- Mo3S4Se2, Te_S center (site 4 of 4) in a sheet, substituted fraction x = 1/12: r2SCAN+D3(BJ)-ATM (remark: doubtful) E_vac − E_CBM 4.26 eV
- In3GaTe2Se2 (100) (space group #5), d_slab = 12.2 Å: DFT-r2SCAN (remark: doubtful: the cells may differ in a second way, such as a distortion that only some of them made, so their differences needn't come from the stated change) E_vac − E_CBM 4.45 eV
- ordered Si0.75Ge0.25 (010) (space group #44), 19.3 Å layer with hydrogen surface passivation: HSE06@PBE E_vac − E_CBM 3.68 eV
- naquite (iron monosilicide), (001) slab, d_slab = 4.5 Å: HSEsol (remark: doubtful) E_vac − E_CBM 4.13 eV
- zincblende Sn0.5Ge0.5 (110), 4.4 Å layer with hydrogen surface passivation: r2SCAN+rVV10 E_vac − E_CBM 3.41 eV
- ordered Si0.5Sn0.5 (0001) (space group #194), 6.9 Å layer with hydrogen surface passivation: DFT-PBEsol E_vac − E_CBM 3.97 eV
- Mg2CdZn2S5 (11-20) (space group #160), d_slab = 5.9 Å: HSEsol E_vac − E_CBM 3.12 eV
- Sb4Se3S3 (space group P2/m), sheet, 1 layer: PBEsol+D3(BJ) E_vac − E_CBM 5.05 eV
- ordered Hf0.5Ti0.5O2 (001) (space group #4), d_slab = 15.1 Å: DFT-PBE E_vac − E_CBM 1.78 eV
- ordered Sc0.5Al0.5N (11-20) (space group #156), d_slab = 10.0 Å: DFT-r2SCAN E_vac − E_CBM 1.81 eV
- ordered ZnS0.5Se0.5 (010) (space group #26), d_slab = 20.2 Å: PBE0@PBE E_vac − E_CBM 3.25 eV
- titanium dioxide(B) (space group #12), (100) slab, d_slab = 11.8 Å: DFT-PBE E_vac − E_CBM 4.69 eV [experiment: TiO2 (phase not stated): electron affinity = 4.2 eV (approximate, solar cell photoanode)]
- 2H-molybdenum ditelluride, 2D sheet, 1 ML: PBE0@PBE E_vac − E_CBM 3.02 eV [experiment: MoTe2 (P63/mmc): electron affinity = 4.14 eV (film, 5.6 nm, UPS valence edge combined with the Tauc gap)]
- boron nitride (space group #187), 2D sheet, number of layers: 5: DFT (LDA) E_vac − E_CBM 1.80 eV [experiment: BN (cubic, F-43m): electron affinity = -0.3 eV]
- ordered SnS0.5Se0.5 (100) (space group #31), d_slab = 6.2 Å: DFT-PBEsol E_vac − E_CBM 4.30 eV
- orthorhombic Bi2Se3 (space group Pnma), sheet, 2 layers: r2SCAN+D4 E_vac − E_CBM 4.23 eV